Calculated properties

Calculations on the titanium vanadium carbide TiV₃C₄ [Pm3̄m, no. 221] with r2SCAN-L yield an atomic volume of 9.3 Å^3/atom. With DFT-PBEsol, we obtain for the calcium scandium hafnium oxide CaSc₂HfO₆ [R3̄, no. 148] a wavenumber of the lowest-lying optical phonon at the Brillouin zone centre (negative if imaginary) of 120.0 1/cm, a mean electronic dielectric constant ε_∞ of 3.925, an orientationally averaged refractive index in the long-wavelength limit of 1.981 and a linear birefringence (e-ray index minus o-ray index) of -0.306. Calculations on the Ca-Cd-Pd-Pt compound CaCd₂PdPt [Cmcm, no. 63] with PET-MAD-S 1.6 (machine-learned potential) (remark: without LO-TO splitting) yield a highest Γ-point phonon frequency of 207 1/cm. With DFT (r2SCAN), we obtain for In3Ga3Sb2P4 [Cm] an atomic volume of 25.5 Å^3/atom. With SG4, we obtain for CdS [R3m] a wavenumber of the lowest-lying optical phonon at the Brillouin zone centre (negative if imaginary) of 36.72 1/cm. With DFT (r2SCAN), we obtain for the Au-In compound Au₄In₃ [I4/mmm, no. 139] a ρ of 13.24 g/cm^3, an avg. NN distance r_NN of 2.764 angstrom, an a-axis lattice constant of 3.807 angstrom, a unit-cell edge length c of 19.60 angstrom and an average of the 10 shortest interatomic distances from the In site of 2.998 angstrom. Calculations on the potassium lanthanum yttrium oxide K₂LaYO₄ [P2/m, no. 10] (+2.25% shear strain between [010] and [001]) with r2SCAN+D3(BJ) yield a total (electronic + ionic) dielectric constant of 15.5. With DFT (r2SCAN), we obtain for CdSSeZn [P6̄m2, no. 187] an atomic volume of 19.7 Å^3/atom. With hybrid DFT (HSE06), we obtain for the chromium tin germanide CrSnGe [I4mm, no. 107] a calculated energy band gap of 0.76 eV. Calculations on the Ti-Pd-Ni-Al compound Ti₂PdNi₃Al₂ [P4̄m2, no. 115] (+4.5% shear strain between [001] and [100]) with hybrid DFT (HSE06) yield a DOS near E_F (about ±0.2 eV) of 0.499 states/eV per atom, a strain energy E_s of 4.222 meV/atom and a shear stress τ of 3.168 GPa. With DFT (r2SCAN), we obtain for the Ti-Nb-Ir compound Ti₂NbIr [Ama2, no. 40] a DOS near E_F (about ±0.2 eV) of 0.958 states/eV per atom. Calculations on CrFeSe2 [P-4m2] with r2SCAN+rVV10 (remark: not the ground state; doubtful) yield a wavenumber of the lowest-lying optical phonon at the Brillouin zone centre (negative if imaginary) of -171.7 1/cm. With DSH, we obtain for the silver arsenide Ag₃As₁₁ [Cm, no. 8] a calculated energy band gap of 0.90 eV. Calculations on HgPbSSe [P3m1, no. 156] with DFT-PBEsol yield a Debye temperature from elastic constants of 152.9 K. Calculations on Ga4PN2Sb [R3m] with DFT (r2SCAN) yield an atomic volume of 17.5 Å^3/atom. With MACE-MPA-0+D3(BJ) (machine-learned potential), we obtain for Mg2BrI3 [Pm] (+3% uniaxial strain along [010]) a wavenumber of the lowest-lying optical phonon at the Brillouin zone centre (negative if imaginary) of 61.00 1/cm. In experiments on NiZr2 (I4/mcm), the volume is 18.47 Å³/atom (diffraction). With SevenNet-l3i5 (machine-learned potential), we obtain for C16 NiZr2 [I4/mcm] an atomic volume of 18.5 Å^3/atom. With PET-MAD-S 1.6 (machine-learned potential), we obtain for the magnesium zirconium silicide MgZr₂Si [P4/mmm, no. 123] a bulk modulus K of 91 GPa. Calculations on the yttrium indium aluminum nitride YIn₂AlN₄ [I4̄, no. 82] with DFT (LDA) yield an electron effective mass of 0.27 mₑ. With DFT-PBEsol, we obtain for the Cu-Rh-Pt compound CuRh₂Pt [I4̄m2, no. 119] a ⟨ρλ⟩ (orientational average) of 9.866 10⁻¹⁶ Ω m², an in-plane ρ_0 × λ (⊥ c) of 8.288 10⁻¹⁶ Ω m², a ρλ along the c-axis of 15.93 10⁻¹⁶ Ω m², a Poisson's ratio (Voigt–Reuss–Hill average) of 0.313, a longitudinal sound velocity v_l (polycrystalline) of 5.342 km s⁻¹ and a polycrystalline shear wave velocity of 2.787 km s⁻¹. With MACE-MPA-0 (machine-learned potential), we obtain for Sr4AuGa [P4/mmm] (remark: without LO-TO splitting) a highest Γ-point phonon frequency of 114 1/cm. With hybrid DFT (HSE06), we obtain for the lanthanum palladium germanide LaPdGe [I4₁md, no. 109] a DOS near E_F (about ±0.2 eV) of 0.464 states/eV per atom. With DFT-PBEsol, we obtain for BaCuSbSe3 [P21/m] (remark: doubtful) a m_h* (harmonic average over directions) of 1.246 mₑ. Calculations on TaRu2Al [I-4m2] with DFT-PBEsol yield a DOS near E_F (about ±0.2 eV) of 0.540 states/eV per atom, a mean Fermi velocity ⟨v_F⟩ of 4.144 10⁵ m/s, an intraband plasma frequency ω_p (isotropic average) of 4.398 eV, a Drude ħω_p (ab-plane component) of 4.259 eV, an ω_p ∥ c of 4.664 eV and a ⟨ρλ⟩ (orientational average) of 12.47 10⁻¹⁶ Ω m². With hybrid DFT (HSE06), we obtain for the Ag-Cu compound AgCu [Pmma, no. 51] a DOS near E_F (about ±0.2 eV) of 0.227 states/eV per atom and a mean Fermi velocity ⟨v_F⟩ of 12.19 10⁵ m/s. Calculations on the copper tin telluride CuSnTe₂ [R3̄m, no. 166] with mBEEF (remark: doubtful: it includes the strain energy of another functional's geometry) yield an E_form of -0.10 eV/atom. Calculations on the indium gallium selenide In₃GaSe₄ [R3m, no. 160] with MS-B86bl yield a m_h* (harmonic average over directions) of 0.225 mₑ. Calculations on the Cr-Ni compound Cr₂Ni [Fmmm, no. 69] with RPA@r2SCAN yield an E_form of 0.08 eV/atom. With DFT (r2SCAN), we obtain for AlCdGaNa₂S₈Zn₃ [P1, no. 1] (on the lattice of Ag2CdZn3AlGaS8) a wavenumber of the lowest-lying optical phonon at the Brillouin zone centre (negative if imaginary) of 51.13 1/cm, a mean electronic dielectric constant ε_∞ of 4.677 and an orientationally averaged refractive index in the long-wavelength limit of 2.163. Calculations on the La-Sc compound La₄Sc [R3̄m, no. 166] (at 2 GPa) with HSE03 yield an atomic volume of 33.3 Å^3/atom. Calculations on the gallium aluminum nitride GaAlN₂ [Pmmn, no. 59] (at 2 GPa) with DFT (r2SCAN) yield a wavenumber of the lowest-lying optical phonon at the Brillouin zone centre (negative if imaginary) of 165.6 1/cm, a directionally averaged lattice thermal conductivity κ_L at 300 K of 21.39 W/m·K and an isotropic average of the lattice thermal conductivity tensor at 300 K in the absence of isotopic disorder of 21.54 W/m·K. Calculations on Cu₃O₃SSr [Pm, no. 6] with DFT (r2SCAN) yield an atomic volume of 15.9 Å^3/atom.